Calculated properties

Crystal, Symmetry, System, Functional, Remark, Result, expt.
tetragonal CsRbPdHgI₆, #131, -, MACE-MPA-0 (machine-learned potential), -, E_form -0.91 eV/atom, -
MgZn7O8, Pm, -1.5% uniaxial strain along [001], WC, -, electron band mass 0.17 mₑ, -
Sr2ZrPbO6, P4/mmm, on the lattice of Ba2ZrPbO6, DFT (PBE), -, "C33 217.5 GPa; C44 57.32 GPa; isotropic Poisson ratio (VRH) 0.251; speed of sound (longitudinal, polycrystalline) 5.704 km s⁻¹; transverse acoustic velocity vT in polycrystalline form 3.288 km s⁻¹; Debye temperature from elastic wave velocities 434.4 K", -
monoclinic CoPt₃Ni₂, #10, -, DFT (PBEsol), -, mass density 16.38 g/cm3; average nearest-neighbor distance ⟨dNN⟩ 2.601 Å; a 7.693 Å; unit cell dimension b 2.671 Å; unit-cell parameter c 8.011 Å; β angle of the conventional unit cell 110.3 degrees, -
tetragonal LaFe₂P₂, #139, -, DFT (PBE), -, ρλ product along [001] 8.178 10⁻¹⁶ Ω m², -
rocksalt TiC, -, -, AM05, -, DOS within ~0.2 eV of EF 0.150 states/eV per atom, -
trigonal CdMnSe₂, #156, -, SevenNet-0 (machine-learned potential), -, V/N 27.9 Å3/atom, -
α-LiAlO2, R-3m, +1% uniaxial strain along [0001], DFT (PBEsol), -, computed bandgap energy 6.34 eV, -
HfTiSe₄, -, "sheet, uniaxial strain of +2% parallel to the shortest primitive vector", DFT (PBE), -, in-plane strain perpendicular to the loading direction -0.389 %, -
ZrNbTa2Si4, Pmmm, -, DFT (PBEsol), -, mass density 8.588 g/cm3; average nearest-neighbor distance ⟨dNN⟩ 2.602 Å; a 3.609 Å; unit cell dimension b 4.664 Å; unit-cell parameter c 7.563 Å; average of the 12 shortest interatomic distances from the Ta site 2.854 Å, -
rhombohedral ThGa₂C, #166, -, DFT (PBEsol), -, lowest q = 0 optical phonon frequency ν_opt (minus sign if imaginary) -245.1 cm⁻¹, -
tetragonal Pb₂ZrHfO₆, #107, using the Pb₂ZrTiO₆ cell parameters, DFT (PBE), -, average nearest-neighbor distance ⟨dNN⟩ 2.118 Å; average of the 5 shortest interatomic distances from the Hf site 2.027 Å, -
rock-salt NbC, Fm-3m, -, DFT-LDA, -, DOS within ~0.2 eV of EF 0.362 states/eV per atom; mean Fermi velocity ⟨vF⟩ 8.140 10⁵ m/s, -
rhombohedral Sb₂SeTe₂, #160, -, PBE+D3(BJ), -, ΔE (vs. C2/m phase) -19.68 meV/atom, -
trigonal Cd₂SSe, #156, under uniaxial strain of +1.5% in the [0001] direction, Stillinger-Weber (force field), -, lowest q = 0 optical phonon frequency ν_opt (minus sign if imaginary) 84.12 cm⁻¹, -
B1 KF, -, -, DFT-LDA, -, V/N 17.1 Å3/atom, volume 19.11 Å³/atom (diffraction)
HfZrCl8, P2, -0.75% biaxial strain in the (001) plane, r2SCAN+D3(BJ), -, a 6.148 Å; unit cell dimension b 7.279 Å; unit-cell parameter c 6.310 Å; mass density 3.437 g/cm3; average nearest-neighbor distance ⟨dNN⟩ 2.379 Å; shortest Hf–neighbor distance in the first coordination shell 2.301 Å, -
tetragonal Ba₃SnTi₂O₉, #123, pressurized to 8 GPa, DFT (PBE), -, volume strain εV -4.588 %, -
trigonal Cd₄Se₃Te, #156, -, PET-MAD-S 1.6 (machine-learned potential), -, E_form -0.70 eV/atom, -
2H-GaP, -, -, vdW-DF-C09, -, "C33 173.2 GPa; C44 39.18 GPa; isotropic Poisson ratio (VRH) 0.242; empirically estimated Vickers hardness 7.415 GPa; speed of sound (longitudinal, polycrystalline) 5.975 km s⁻¹; transverse acoustic velocity vT in polycrystalline form 3.486 km s⁻¹", "GaP (F-43m): Poisson's ratio 0.305 (298 K), Knoop hardness 8.34 GPa, longitudinal speed of sound 6.32 km/s (298 K), transverse speed of sound 3.75 km/s"
hexagonal Cr₄AlN₃, #194, -, DFT (PBEsol), -, DOS within ~0.4 eV of EF 0.940 states/eV per atom; spin polarisation in the vicinity of the Fermi level 35.34 %; largest atomic spin magnetic moment 2.110 μB, -
orthorhombic AlBP₂, #25, -, rSCAN, -, electron band mass 0.42 mₑ, -
cubic HgSO₄, #216, pressurized to 2 GPa, HSE06@PBE, -, computed minimum direct band gap 4.097 eV, -
trigonal LiMn₂F₆, #150, -, PBE+U, -, E_form -2.95 eV/atom, -
cubic La₂ZnHfO₆, #225, using the La₂ZnTiO₆ cell parameters, DFT (PBEsol), -, computed bandgap energy 1.51 eV, -
tetragonal Rb₂BrI, #123, using the Cs₂BrI cell parameters, DFT (PBE), -, computed bandgap energy 3.02 eV, -
rhombohedral CoCuSi₄, #166, -, DFT (PBEsol), -, a 3.853 Å; unit-cell parameter c 18.83 Å; mass density 4.833 g/cm3; average nearest-neighbor distance ⟨dNN⟩ 2.312 Å; shortest Co–neighbor distance in the first coordination shell 2.274 Å; largest Co–ligand distance in the first coordination shell 2.330 Å, -
tetragonal Al₂AsP, #115, under uniaxial strain of -1.5% in the [001] direction, PBE+D3(BJ), without LO-TO splitting, ω_max(Γ) 425 cm⁻¹, -
rhombohedral In₄Al₃P₇, #160, -, PET-MAD-S 1.6 (machine-learned potential), -, "C44 32.19 GPa; isotropic Poisson ratio (VRH) 0.281; empirically estimated Vickers hardness 5.488 GPa; speed of sound (longitudinal, polycrystalline) 5.576 km s⁻¹; transverse acoustic velocity vT in polycrystalline form 3.079 km s⁻¹; Debye temperature from elastic wave velocities 357.0 K", -
trigonal CuFeSe₂, #156, under biaxial strain of +0.75% in the (0001) plane, DFT (PBE), -, V/N 21.7 Å3/atom, unstrained CuFeSe2 (P-42c): volume 21.12 Å³/atom (diffraction)
rhombohedral TiVCN, #160, -, DFT (PBEsol), -, E_form -1.18 eV/atom, -
cubic Rb₃Bi, -, "uniaxially strained by +1.6% along [110], zero transverse strain", DFT (PBEsol), doubtful: the gap is so narrow that the bands may be crossed or inverted, computed minimum direct band gap 0.176 eV, -